1. tetragonal Ni4Rh5 [I4/mmm]: DFT-HSE06 (remark: doubtful: it includes the strain energy of another functional's geometry) energy of formation -0.1 eV per atom
2. TaAlCu4 [F-43m]: RPA@r2SCAN energy of formation 0.1 eV per atom
3. Ni6GeTe2 [I4mm]: DFT-PBEsol energy of formation -0.2 eV per atom
4. orthorhombic ZnHg2S3 [Cmc21]: r2SCAN+D3(BJ) energy of formation -0.5 eV per atom
5. orthorhombic AuIrVNb5 [Pmm2]: DFT-PBEsol energy of formation -0.3 eV per atom
6. monoclinic Cu6Pt2Mn [C2/m]: DFT-PBEsol (remark: not the ground state) energy of formation -0.1 eV per atom
7. monoclinic Co4Mn2PdFe2 [C2/m]: DFT-PBEsol (remark: doubtful) energy of formation 0.1 eV per atom
8. AlNbO4 [C2/c]: DFT-PBEsol energy of formation -2.9 eV per atom
9. orthorhombic WAs2 [Cmc21]: DFT-PBEsol energy of formation -0.1 eV per atom
10. Ag4Zn [C2/m]: MACE-MPA-0 (machine-learned potential) energy of formation 0.0 eV per atom
11. triclinic GaAl3Mg2S4Se4 [P1]: DFT-HSE06 energy of formation -1.2 eV per atom
12. SrMg5P4 [P-3m1]: MACE-MPA-0 (machine-learned potential) energy of formation -0.8 eV per atom
13. hexagonal Sn4Rh6La [P-6m2]: DFT-PBEsol energy of formation -0.6 eV per atom
14. monoclinic BiSeI [P21/m], sheet, 1 layer thick: DFT (LDA) (remark: doubtful: it includes the strain energy of another functional's geometry) energy of formation -0.5 eV per atom
15. orthorhombic SnNb4Ca4Ge3 [Amm2]: vdW-DF2 (remark: doubtful: it includes the strain energy of another functional's geometry) energy of formation -0.3 eV per atom
16. monoclinic Cd2K2STe2 [C2/m]: DFT (LDA) (remark: doubtful: it includes the strain energy of another functional's geometry) energy of formation -0.8 eV per atom
17. monoclinic BiSr3Ba3Sb2Cl3 [Cm]: rMS-RPBEl (remark: doubtful: it includes the strain energy of another functional's geometry) energy of formation -1.5 eV per atom
18. hexagonal AlRuZr [P-62m]: MS-B86bl (remark: doubtful: it includes the strain energy of another functional's geometry) energy of formation -0.6 eV per atom
19. paraelectric Al2BaO4: BLYP (remark: doubtful: it includes the strain energy of another functional's geometry) energy of formation -3.3 eV per atom [experiment: Al2BaO4 (P63): formation enthalpy -2324 kJ/mol, or -3.441 eV/atom (298 K, Kubaschewski's thermochemical tables)]
20. monoclinic B4NP2As [Cm]: DFT (LDA) (remark: doubtful: it includes the strain energy of another functional's geometry) energy of formation -0.3 eV per atom
21. monoclinic SnY2Te4 [C2/m]: DFT-r2SCAN energy of formation -1.3 eV per atom
22. Sr4SiGeO8 [Pc]: DFT-HSE06 energy of formation -2.9 eV per atom
23. tetragonal Cu3Pt4 [I4/mmm]: TM (remark: doubtful: it includes the strain energy of another functional's geometry) energy of formation -0.1 eV per atom
24. Hg2Zn2SeTe3 [P3m1]: PET-OMAD-S (machine-learned potential) energy of formation -0.3 eV per atom